C13H10N4O5 (C2), under an applied pressure of 1.5 GPa / r2SCAN+D3(BJ) / volume 9 Å³ per atom; vs observed: C13H10N4O5 (C2) at ambient pressure: volume = 9.89 Å³/atom (120 K, diffraction)
AsMn2PPt10 (I4/mmm), FM ordering / HISS / volume 15 Å³ per atom
Te3Ti (P21/m), uniaxial strain ∥ [100]: +3% / rev-vdW-DF2 / volume 27 Å³ per atom
MgTi3Fe8 (R3m) / EAM (force field) / volume 14 Å³ per atom
ordered Si0.5Ge0.5 (P-4m2), (100) biaxial strain, ε = +1.5% / PBEsol / volume 22 Å³ per atom
C2F6Hg2O6S2 (P-1), under an applied pressure of 1.5 GPa / SevenNet-0+D3(BJ) (machine-learned potential) / volume 14 Å³ per atom; vs observed: C2F6Hg2O6S2 (P-1) at ambient pressure: volume = 15.53 Å³/atom (diffraction)
Br6C18 (Fdd2) / HSE06+D3(BJ) / volume 19 Å³ per atom; vs observed: volume = 19.28 Å³/atom (150 K, diffraction)
CdMnSi (P4/nmm) / r²SCAN (remark: not the ground state) / volume 17 Å³ per atom
Bi3H4MnNS6 (R3) / HSE06 / volume 20 Å³ per atom
Cd3O8Si2Sn (C2/m) / SevenNet-l3i5 (machine-learned potential) / volume 15 Å³ per atom
Sb2Te3 (R-3c) / PBEsol / volume 35 Å³ per atom; vs observed: Sb2Te3 (R-3m): volume = 31.24 Å³/atom (diffraction)
O2S (Fm-3m) / vdW-DF2 / volume 11 Å³ per atom; vs observed: O2S (Aea2): volume = 18.45 Å³/atom (143 K, diffraction)
NO2 (P-1), under an applied pressure of 3 GPa / r2SCAN+D3(BJ) / volume 11 Å³ per atom; vs observed: NO2 (P21/c) at ambient pressure: volume = 13.54 Å³/atom (228 K, diffraction)
tetragonal InTe (I4/mcm), +2.4% uniaxial strain along [001] / BEEF-vdW / volume 36 Å³ per atom; vs observed: unstrained InTe (Fm-3m): volume = 29.22 Å³/atom (diffraction)
Li2CaZrAs4 (P4mm), -0.75% biaxial strain in the (110) plane / optB88-vdW / volume 19 Å³ per atom
Al3CuPtRh (Pmm2) / PBEsol / volume 16 Å³ per atom
CoPt7 (Fm-3m), non-spin-polarized / r²SCAN / volume 15 Å³ per atom
ordered AlP0.2Sb0.8 (R3m), (0001) biaxial strain, ε = +1% / PBEsol / volume 28 Å³ per atom
AlAuNb2 (I4/mmm) / PBEsol / volume 16 Å³ per atom
Ag15Cl3P4S16 (I-43d), (110) biaxial strain, ε = -1.5% / HSE06 / volume 22 Å³ per atom; vs observed: unstrained Ag15Cl3P4S16 (I-43d): volume = 21.49 Å³/atom (diffraction)
NiTa2O6 (Cmmm) / PBEsol (remark: not the ground state) / volume 11 Å³ per atom; vs observed: NiTa2O6 (P42/mnm): volume = 11.33 Å³/atom (diffraction)
Mg6S2SeTe3 (P31m) / HSE06 / volume 28 Å³ per atom
SeTe2Zn3 (C222), (001) biaxial strain, ε = +0.75% / HSE06 / volume 25 Å³ per atom
RhSr2Zn (P21/m) / r²SCAN / volume 28 Å³ per atom